Simulation summary

crystal	space group	system	method	volume per atom [A^3/atom]	experiment
KNaPt₄Se₃S₃	Cm, no. 8	biaxial ε∥ = -1.6%, (001) plane	GGA-PBE	24	-
CdTiH3F3	Pmmm	+2.4% uniaxial strain along [010]	GGA-PBEsol	15	-
TaNiAl₂	I4/mmm, no. 139	-	GGA-PBEsol	14	-
HfZr₂N₃	C2/m, no. 12	-	GGA-PBEsol	12	-
MgSiTa₂O₈	P2, no. 3	-	GGA-PBEsol	10	-
fcc Cu	-	uniaxially strained by +1% along [111]	EAM (force field)	12	unstrained Cu (Fm-3m): volume 11.83 Å³/atom (diffraction)
zinc-blende GaAs	F-43m	+1% uniaxial strain along [111]	GGA-PBEsol	23	unstrained GaAs (F-43m): volume 22.59 Å³/atom (diffraction)
CdHgSTe	R3m, no. 160	-	GGA-PBE	31	-
SiC	Cm, no. 8	-	Tersoff (force field)	11	SiC (R3m): volume 10.35 Å³/atom (diffraction)
C54-TiSi₂	-	uniaxially strained by +1.5% along [100]	optB88-vdW	15	unstrained TiSi2 (Fddd): volume 14.14 Å³/atom (diffraction)
Hf₂NbTi₂C₅	Imm2, no. 44	biaxial ε∥ = +2%, (001) plane	PET-OMat-S (machine-learned potential)	12	-
PdNi3Ge2Si2	Pm	+1% uniaxial strain along [001]	MACE-MPA-0 (machine-learned potential)	14	-